Simulation summary

formula  space group  system  functional  result  experimental value
ordered Ta0.5Nb0.5S4  P422, #89  -  PBE  DOS within ~0.2 eV of E_F 0.245 states/eV per atom  -
Ge  Ia-3  -  PBEsol  DOS within ~0.2 eV of E_F 0.204 states/eV per atom; energy difference ΔE with respect to the P63/mmc phase 106.1 meV per atom  -
Ni2GeSi  P21  -  PBE+rVV10L  DOS within ~0.2 eV of E_F 0.359 states/eV per atom  -
rocksalt GaP  Fm-3m, #225  at a pressure of 1.5 GPa  LDA  DOS within ~0.2 eV of E_F 0.516 states/eV per atom; average v_F 8.473 10⁵ m/s; ΔH relative to P63/mmc -278.0 meV per atom  -
ordered PtIrSi0.5Ge1.5  Pm, #6  -  r²SCAN  DOS within ~0.2 eV of E_F 0.138 states/eV per atom  -
Fe3Ge  Pm-3m  -  SCAN  DOS within ~0.2 eV of E_F 0.428 states/eV per atom; spin polarisation in the vicinity of the Fermi level 10.73 %; highest spin magnetic moment among all atomic sites 2.631 μB  ordered moment 2.2 μB (for Fe, by magnetisation measurements)
ordered PtGe0.5Si0.5  Pmn21, #31  +1% biaxial strain in (010), no Poisson relaxation  PBE  DOS within ~0.2 eV of E_F 0.256 states/eV per atom; ΔE vs. the undeformed cell 3.146 meV per atom; mean in-plane stress σ_∥ (positive = tensile) 3.226 GPa  -
TiMoN2  P-3m1, #164  -  r²SCAN  DOS within ~0.2 eV of E_F 0.332 states/eV per atom  -
B2 AgCd  -  -  r2SCAN+D3(BJ)  DOS within ~0.2 eV of E_F 0.237 states/eV per atom; average v_F 16.16 10⁵ m/s  -
Zr3CN  R3c, #161  biaxially strained by +1.2% in the (0001) plane  LDA  DOS within ~0.2 eV of E_F 0.762 states/eV per atom; ΔE vs. the undeformed cell 5.128 meV per atom; mean in-plane stress σ_∥ (positive = tensile) 4.736 GPa  -
ZrSeN2S  I-4m2, #119  -  PBEsol  DOS within ~0.2 eV of E_F 0.530 states/eV per atom  -
RbCuMnN2  P-4m2, #115  at a pressure of 4.5 GPa  LDA  DOS within ~0.2 eV of E_F 0.661 states/eV per atom; spin polarisation in the vicinity of the Fermi level 19.71 %; highest spin magnetic moment among all atomic sites 2.325 μB  -